How well do first-principles methods describe Li4P2O7 (P21/c)?

Volume: measured: 10.96 Å³/atom (diffraction) | calculated: r2SCAN 10.86 Å³/atom